Calculations on a (100)-oriented anatase HfO2 surface (7.9 Å film) with DFT-PBEsol yield a calculated minimum direct band gap of 4.576 eV. Experiment gives bulk HfO2 (monoclinic, P21/c) a smallest direct gap of 5.61 eV (powder, 300 K, diffuse reflectance).
Calculations on Te incorporated on the Cl sublattice (Te_Cl) (next to 6 K) in cesium potassium chloride (CsK5Cl6) (C2/m) (8.33% Te) with DFT-PBE (remark: doubtful) yield a net spin magnetisation per cell of 1 μB and a maximum site-projected spin moment of 0.350 μB.
With r2SCAN+rVV10, we obtain for a sheet of 1T-HfSe2 (P-3m1) (1 layer) a cleavage energy E_cl of 0.30 J/m².
With DFT-PBE, we obtain for Sn incorporated on the Sb sublattice (Sn_Sb) in gallium antimonide (GaSb) (1 in 16) (remark: doubtful) a net spin magnetisation per cell of 0.198 μB and a maximum site-projected spin moment of 0.009 μB.
With DFT-HSE06, we obtain for a (0001)-oriented hexagonal Cl3La surface (8.6 Å film) a calculated minimum direct band gap of 5.954 eV. When bulk Cl3La (P63/m) is measured, the optical gap is 6.53 eV (10 K, luminescence excitation spectrum).
Calculations on a (11-20)-oriented BGaInP3 surface (P3m1) (7.5 Å film) with HSEsol yield an E_vac − E_CBM of 4.02 eV.
Calculations on the (100) surface of Sr2MgWO6 (I4/m) (8.3 Å film) with DFT-PBEsol yield an E_vac − E_CBM of 3.57 eV.
Calculations on SSeZn2 (P-4m2) with SCAN yield a calculated largest spacing between adjacent energy levels near the Fermi level of 2.107 eV and a calculated energy gap between occupied and unoccupied states of 2.107 eV.